We ran DFT-PBE on ordered W₀.₅Mo₀.₅Se₂ (P6̄m2, No. 187) and found that its calculated widest gap in the density of states around E_F is 0.788 eV and its calculated energy of the lowest unoccupied state relative to the highest occupied state is 0.788 eV. Measurements on W0.5Mo0.5Se2 (monolayer, P63/mmc) find an optical gap of 1.57 eV (monolayer, 300 K, photoluminescence).

When a neutral V_Si center in Si₃P₄ (I4̄3d, No. 220) (supercell size: 28 atoms, chemical potential limit: Si-rich) is calculated with revTPSS (remark: doubtful: it includes the strain energy of another functional's geometry), the formation energy is 1.19 eV.

We ran DFT-PBEsol on B8N4As3P (R3m) and found that its enthalpy of mixing ΔH_mix from the R3m end members B₂NP and B₂NAs is 5.450 meV per atom.

When the (001) facet of Ta₂VC₃ (Immm, No. 71) (d_slab = 9.1 Å) is calculated with DFT-PBE, the N(E) within ~0.2 eV of E_F is 0.557 states/eV per atom.